DFT results

Within PBEsol, Li₄GeO₄ [P-1] is found to have a calculated min. direct gap of 4.141 eV. Within PBEsol, BiMnO₃ [R3] (remark: not the ground state; doubtful: the cells may differ in a second way, such as a distortion that only some of them made, so their differences needn't come from the stated change) is found to have a calculated band-gap energy of 0.27 eV. Experiment gives BiMnO3 (monoclinic distorted perovskite, C2/c) a band gap of 0.9 eV (powder, soft X-ray emission and absorption).